Computed values

Crystal	Space group	System	Method	Remark	Result	measured
chalcopyrite BeGeN2	-	-	HSE12	-	calculated lowest direct bandgap 4.939 eV	BeGeN2 (Pmc21): band gap = 4.9 eV (powder, diffuse reflectance)
tetragonal Ta2Ru3IrAl2	No. 99	neutral Ta-site vacancy (8-fold site), 32 atoms per supercell	r²SCAN	-	avg. 1NN radial relaxation around the defect (+ outward, − inward) 0.009 angstrom; maximum host-atom displacement 0.126 angstrom	-
hexagonal Mg6RhBi2	No. 189	(10-10) face, 21.1 Å slab	HSE	-	electronic DOS in a window of about ±0.2 eV centered on the Fermi energy 0.170 states/eV per atom	-
tetragonal LaPd5Al2	No. 139	-	PET-MAD-S 1.6 (machine-learned potential)	-	enthalpy of formation -0.92 eV per atom	-
PbSn2S2Se	Cmc21	(001) surface, 8.8 Å film	HISS	-	ionization potential (IP) 5.06 eV	-
tetragonal Ca4In2O	No. 141	(001) face, 20.5 Å slab	HISS	-	electronic DOS in a window of about ±0.2 eV centered on the Fermi energy 0.471 states/eV per atom	-
rhombohedral HfTaCN	No. 166	(11-20) face, 4.8 Å slab	HISS	doubtful	electronic DOS in a window of about ±0.2 eV centered on the Fermi energy 0.333 states/eV per atom	-
Zr4CoNi3Bi4	P-43m	-	HSE	-	electronic DOS in a window of about ±0.4 eV centered on the Fermi energy 0.427 states/eV per atom	-
tetragonal RhNiCu2	No. 119	(100) face, 3.6 Å slab	HSE	-	net magnetic moment μ 0.44 μB per atom	-
hexagonal LaAuAs	No. 194	(11-20) face, 4.4 Å slab	GGA-PBEsol	-	work function Φ 3.99 eV	-
orthorhombic Cu3BiSe4	No. 31	-	r²SCAN+D3(BJ)+SOC	doubtful: it includes the strain energy of another functional's geometry	enthalpy of formation -0.17 eV per atom	-
tetragonal Y2NBi	No. 129	-	r²SCAN	-	electronic DOS in a window of about ±0.2 eV centered on the Fermi energy 0.070 states/eV per atom	-
rhombohedral In3Te2	No. 166	-	r²SCAN	-	electronic DOS in a window of about ±0.2 eV centered on the Fermi energy 0.304 states/eV per atom	-
tetragonal CsReO4	No. 141	(001) face, 11.0 Å slab	HSE06@PBE	-	calculated lowest direct bandgap 5.911 eV	-
monoclinic HZn2BO4	No. 4	neutral Zn-site vacancy (site 2 of 2), 32 atoms per supercell	r²SCAN	-	calculated largest E_g near the Fermi energy 3.434 eV; calculated HOMO-LUMO energy gap ΔE_HL 0.000 eV	undoped HZn2BO4 (P21): band gap = 5.33 eV (powder, 295 K, diffuse reflectance)
tetragonal BaZnBiSb	No. 139	(100) face, 6.8 Å slab	r²SCAN	-	E_surf 0.58 J m⁻²	-
monoclinic IrPt3Ge4	No. 6	neutral Ge-site vacancy (next to 2 Ge, 1 Ir and 5 Pt), relative to the pure elements, supercell of 32 atoms	r²SCAN	-	formation energy E_f 1.57 eV	-
orthorhombic TiV2C2	No. 71	-	MACE-MPA-0 (machine-learned potential)	-	polycrystalline shear modulus in the Voigt-Reuss-Hill approximation 124.4 GPa; Young's modulus E in the Hill approximation 308.2 GPa; Poisson's ratio (Hill) 0.239; longitudinal wave speed c_L in a polycrystal 8.359 km s⁻¹; aggregate shear-wave velocity V_S 4.895 km s⁻¹; elastic Debye temperature θ_D 724.0 K	-
tetragonal BaO2	I4/mmm	Hf substituting for Ba, 1 in 16	GGA-PBEsol	doubtful: the cells may differ in a second way, such as a distortion that only some of them made, so their differences needn't come from the stated change	total spin moment per cell 2 Bohr magnetons; max. atomic spin moment m_s 0.559 Bohr magnetons	-
monoclinic HfTi3Ni3Si5	No. 6	neutral Si-on-Ti antisite defect (next to 3 Ni, 7 Si and 2 Ti), 24 atoms per supercell	r²SCAN+SOC	doubtful: a label or description may not fit the structure that was computed	electronic DOS in a window of about ±0.4 eV centered on the Fermi energy 0.540 states/eV per atom	-
monoclinic Sc3Pd7	No. 12	(100) face, 14.1 Å slab	HSE	-	electronic DOS in a window of about ±0.2 eV centered on the Fermi energy 0.321 states/eV per atom	-
tetragonal BaMg2AgZn	No. 107	(100) face, 9.1 Å slab	r²SCAN	-	mean nearest-neighbour distance 2.886 angstrom; film thickness (nucleus to nucleus) 6.925 angstrom; minimum atomic pair distance r_min 2.624 angstrom	-
trigonal CsHgInCl6	No. 149	-	HISS	-	electron effective mass 0.67 m₀	-
monoclinic PtPd2Ni5Si4	No. 6	-	r²SCAN	-	a-axis lattice constant 5.886 angstrom; unit-cell parameter b 3.580 angstrom; c-axis lattice parameter 6.981 angstrom	-
tetragonal TiPd5Cu2	No. 139	(100) face, 9.8 Å slab	r²SCAN	-	work function Φ 4.64 eV	-
orthorhombic MoW2Pt6Cu3	No. 65	-	AM05	doubtful: it includes the strain energy of another functional's geometry	WPt2Cu–MoPt2Cu mixing energy (P4/mmm endmembers as reference) -2.036 meV per atom	-
tetragonal BaLaCuO4	No. 107	neutral O-site vacancy (next to 1 Cu and 1 La), 35 atoms per supercell	GGA-PBEsol	-	electronic DOS in a window of about ±0.4 eV centered on the Fermi energy 0.291 states/eV per atom	-
Mn2FeTaO6	R3	neutral Fe vacancy, 40-atom cell	r²SCAN	-	avg. 1NN radial relaxation around the defect (+ outward, − inward) 0.200 angstrom; maximum host-atom displacement 0.345 angstrom	-
hexagonal SrAs2O6	No. 193	(10-11) face, 5.9 Å slab	GGA-PBEsol	-	calculated lowest direct bandgap 3.066 eV	-
W2Mo	-	thin (101)-oriented layer, ~12 Å thick ({310} of the parent cubic lattice)	MGGAC	-	work function Φ 4.19 eV	-
Ti4CoIr3As4	P-43m	-	HSE	-	elastic Debye temperature θ_D 383.6 K	-
cubic BaSrAgSb	No. 216	neutral Ba-site vacancy, relative to the pure elements, supercell of 32 atoms	r²SCAN	doubtful	formation energy E_f 2.79 eV	-